1. cubic double perovskite Ba2MgWO6: r²SCANh atomic volume 13.3 Å³/atom [measured: volume = 13.32 Å³/atom (diffraction)]
2. tetragonal La2W3O12 (P-421m, No. 113), gap: HSE06, wavelength: 589, thickness: 500: r²SCAN with independent particles and HSE06's gap, at long wavelengths static refractive index in the independent-particle approximation 1.79, independent-particle birefringence Δn in the long-wavelength limit 0.022
3. Fe3Be2Si3 (P4/mmm): DFT-PBEsol net magnetic moment μ 0.00 μ_B/atom
4. trigonal K4PtHf4O12 (01-12) surface (P-3m1, No. 164): DFT-r2SCAN (remark: may be polar) surface energy σ 1.22 J/m2
5. triclinic Rb2Hf3O6(O2) (P-1, No. 2): DFT-HSE06 enthalpy of formation -2.79 eV per atom
6. ZnAl2SnP4 (I-4), temperature: 300: DFT-r2SCAN phonon thermal conductivity κph in the direction where it is highest, from the Boltzmann equation with r2SCAN at 300 K 29.92 W/(m·K), average lattice thermal conductivity κL at 300 K without isotope scattering (Boltzmann transport equation, r2SCAN) 30.89 W/(m·K), four-phonon scattering fraction for heat-carrying modes at 300 K from the Boltzmann transport equation with r2SCAN 6.1 %, phonon mean free path at which the normalized cumulative κL reaches 0.5 (BTE with r2SCAN, T = 300 K) 754.6 nm, lattice thermal conductivity along the a axis at 300 K from the Boltzmann transport equation with r2SCAN 29.92 W/(m·K), κ_lat,b (300 K, BTE, r2SCAN) 29.92 W/(m·K)
7. monoclinic PtZn4 (130) surface (Cm, No. 8): DFT-r2SCAN surface energy σ 1.21 J/m2
8. hexagonal Rb3NaCuSiAs3 (P-6, No. 174): r²SCAN with independent particles and HSE06's gap, at long wavelengths independent-particle birefringence Δn in the long-wavelength limit 0.853, static refractive index in the independent-particle approximation 2.74
9. rhombohedral AgBiSe2 (R-3m): DFT-HSE06 enthalpy of formation -0.31 eV per atom [measured: AgBiSe2 (P-3m1): formation enthalpy = -94.1 kJ/mol (298 K, EMF)]
10. Heusler ScPt2Sn: DFT-r2SCAN enthalpy of formation -0.93 eV per atom
11. rhombohedral Ga3AlO6 (R3, No. 146): DFT-HSE06 calculated minimum direct band gap 5.39 eV, calculated band gap with SOC 5.21 eV [measured: Al0.5Ga1.5O3 (alloy, monoclinic beta, C2/m): band gap = 5.15 eV (film, XPS energy loss onset)]
12. ZnAl2SiN4 (Pmc21): DFT-r2SCAN r2SCAN electronic dielectric constant 4.54
13. orthorhombic Sr3Ni2Ge2H3F (Imm2, No. 44): DFT-r2SCAN atomic volume 17.3 Å³/atom
14. monoclinic Be2Si2As3P (C2, No. 5): r²SCAN's bands fitted to HSE06's (with spin-orbit coupling) electronic band gap used (HSE06 hybrid functional, spin-orbit effects included) 1.53 eV
15. trigonal HgMoAsPSe2 (P3m1, No. 156): r²SCAN+rVV10 mass density 6.92 g/cc, cohesive energy 3.47 eV per atom
16. monoclinic Tl2Sb2O(PO4)2 (C2/c, No. 15): DFT-r2SCAN calculated VBM–CBM gap 2.95 eV
17. trigonal MgMo2(OH)Te4Cl (P3m1, No. 156): HSE06+D3 enthalpy of formation -0.95 eV per atom
18. orthorhombic Be2Ge3O8 (010) surface (Pmn21, No. 31): DFT-r2SCAN surface energy σ 0.75 J/m2
19. hexagonal ZnMoN2 (10-10) surface (P63mc, No. 186): DFT-r2SCAN surface energy σ 2.05 J/m2
20. trigonal Ba2Y3Te4F2 (P-3m1, No. 164): r²SCAN+rVV10 rigidity modulus 25 GPa, Young's modulus E 65 GPa
21. rhombohedral NaTaO3 (R3c, No. 161): r²SCAN+rVV10 bulk modulus B0 148 GPa
22. monoclinic Cd2SiTe2Se2 (C2, No. 5): r²SCAN+rVV10 bulk modulus B0 35 GPa
23. OF2 (Imm2), (101) surface: r²SCAN+rVV10 surface energy σ 0.08 J/m2
24. B5As4P (I-4): G0W0 from r²SCAN (with r²SCAN's spin-orbit coupling added) calculated lowest direct energy gap at the G0W0 level including spin–orbit interaction 3.07 eV, calculated direct QP gap minus fundamental QP gap (G_0W_0, SOC included) 1.08 eV
25. hexagonal TiAl5 (21-30) surface (P6322, No. 182): DFT-r2SCAN surface energy σ 1.25 J/m2
26. triclinic CuMnF6 (P-1, No. 2): r²SCAN+U bulk modulus B0 39 GPa
27. PdAs2 (C2/c): DFT-r2SCAN mass density 7.12 g/cc, energy relative to the most stable decomposition products 14 meV/atom, cohesive energy 3.61 eV per atom [measured: PdAs2 (pyrite, Pa-3): density = 7.93 g/cm³ (single crystal, calculated from the measured unit cell)]
28. orthorhombic CuPdO2 (Pmmm, No. 47): DFT-r2SCAN enthalpy of formation -0.66 eV per atom
29. rhombohedral Ca6La6ScAl12Hf6SbO48 (10-11) surface (R-3, No. 148): DFT-r2SCAN (remark: perhaps lowered by a distortion) surface energy σ 1.54 J/m2
30. MgAlSbTe (R3m): DFT-HSE06 calculated VBM–CBM gap 2.15 eV
31. zircon-type ScPO4 (I41/amd, No. 141), temperature: 300: DFT-HSE06 lattice thermal conductivity along the c axis at 300 K (BTE, HSE06) 19.76 W/(m·K)
32. cubic Mg5Cu12Al12 (I-43m, No. 217): r²SCAN, from the Fermi surface ⟨ωp⟩ 3.88 eV